Compound, Space group, Theory, V/N [Å3/atom], observed
orthorhombic InCsO2, Pbca, r²SCAN, 21.1, -
ZnGe3Sb2, P-421m, r²SCAN, 27.4, -
orthorhombic AlZn2Ag, Pmm2, r²SCAN, 15.3, -
orthorhombic potassium cuprate(III) (KCuO2), Pmmm, HSE06, 14.3, KCuO2 (Cmcm): volume = 17.33 Å³/atom (diffraction)
tetragonal InZn3P3, P42/nmc, r²SCAN, 20.5, -
hexagonal NbTaNa2O4, P-6m2, r²SCAN, 10.9, -
monoclinic Ir3Ge2Te, P21/m, r2SCAN+rVV10, 18.0, -
orthorhombic CuK3O2, Pnnm, r2SCAN+U, 20.3, -
β-rhodium sesquioxide, -, r²SCAN, 10.4, -
rhombohedral V6SnO12, R-3, r²SCAN, 10.0, -
ThCr2Si2-type Ni2LaAs2, -, r²SCAN, 17.4, -
tetragonal AlZn3, P4/mmm, r²SCAN, 14.8, -
cubic NiMgSc2, F-43m, r²SCAN, 18.0, -
tetragonal NpNa4O5, I4/m, r2SCAN+U, 12.9, "volume = 13.10 Å³/atom (298 K, diffraction)"
orthorhombic TaTi2N3, Immm, r²SCAN, 9.9, -
orthorhombic NiTiH3, Cmcm, r²SCAN, 6.8, -
Na2SnNb3O9, P3c1, r²SCAN, 12.5, -
tetragonal Al3Zr5, I4/mcm, r²SCAN, 20.7, -
orthorhombic Zn2SiS2, Imm2, r²SCAN, 19.7, -
tetragonal ZnGeSb2, P-42c, r2SCAN+rVV10, 28.1, -
PbPt3O7, R-3, r²SCAN, 15.2, -
tetragonal GaB4N5, I-4m2, r²SCAN, 6.8, -
Ba4PdAs2, R-3m, r2SCAN+rVV10, 34.6, -
trigonal AlZn2Ir3, P-3m1, PBEsol, 13.3, -